DFT results

1. La4PSe3 (space group I4/mmm, tetragonal): SevenNet-l3i5 (machine-learned potential) incompressibility 68 GPa
2. CaTcF6 (space group Fm-3m), neutral Tc vacancy, 32-atom cell, from the pure elements: DFT-LDA defect formation enthalpy ΔH_f 12.32 eV
3. β-SrHN, (010) surface, slab thickness = 7.8 Å: vdW-DF-cx ionization potential 3.18 eV
4. NbAlO4 (space group P2/c, monoclinic), (001) surface, slab thickness = 4.9 Å: DFT-LDA electron affinity χ 4.56 eV
5. LiNbO3-type TiMgO3: DFT-LDA (remark: doubtful: it includes the strain energy of another functional's geometry) ΔH_f -3.29 eV per atom [measured: TiMgO3 (R-3): formation enthalpy = -1570 kJ/mol (298 K, Kubaschewski's thermochemical tables)]
6. Co6MnP4 (space group P-6m2, hexagonal): MACE-MPA-0 (machine-learned potential) G_Hill 96.91 GPa, polycrystalline Young's modulus (Hill) 253.0 GPa, elastic constant C11 362.4 GPa, elastic constant C12 143.0 GPa, elastic constant C13 161.5 GPa, elastic constant C33 296.9 GPa
7. ScLuLa2O6 (space group P-6m2, hexagonal), F_O center (next to 3 Lu), 1 of 24 replaced: r2SCAN+D3(BJ)-ATM total magnetic moment per cell 1 Bohr magnetons, largest on-site spin moment 0.051 Bohr magnetons
8. Al3PtTi2 (space group Imma, orthorhombic): r²SCAN unit-cell edge length a 3.921 Å, b 3.947 Å, lattice constant c 23.93 Å
9. SnNi2La2 (space group P4/mbm, tetragonal), (100) surface, slab thickness = 11.2 Å: r²SCAN average nearest-neighbour interatomic distance 2.666 Å, separation of the film's two opposite outermost atomic planes 10.30 Å, shortest interatomic distance 2.381 Å
10. PdPt8CaSr2 (space group C2/m, monoclinic), neutral V_Pt center (7-fold site), 36-atom host supercell: r²SCAN mean outward relaxation of the nearest neighbours around the defect -0.029 Å, maximum host-atom displacement 0.208 Å
11. Cu4HfMg (space group F-43m, cubic), Co_Cu center, 1 of 16 replaced: SevenNet-l3i5 (machine-learned potential) substitutional energy -0.22 eV
12. ordered AlAs0.5Sb0.5 (space group P3m1, trigonal), (11-20) surface, slab thickness = 4.2 Å: HSE ionization potential 5.89 eV
13. Se (space group Pm-3m, cubic), (111) surface, slab thickness = 9.7 Å: WC (remark: doubtful) DOS within ~0.2 eV of E_F 0.458 states/eV per atom
14. Ag3Y3Si2Ge (space group P31m, trigonal), Sb_Si center, 1 of 6 replaced: r²SCAN DOS within ~0.4 eV of E_F 0.195 states/eV per atom
15. Ru4W (space group I4/m, tetragonal): PET-OMat-S (machine-learned potential) G_Hill 150.9 GPa, polycrystalline Young's modulus (Hill) 385.1 GPa, elastic constant C11 456.6 GPa, elastic constant C12 182.3 GPa, elastic constant C13 223.2 GPa, elastic constant C33 406.6 GPa
16. ordered MgS0.8Se0.2 (space group I4/mmm, tetragonal), (100) surface, slab thickness = 3.7 Å: r²SCAN surface energy γ 0.70 J/m^2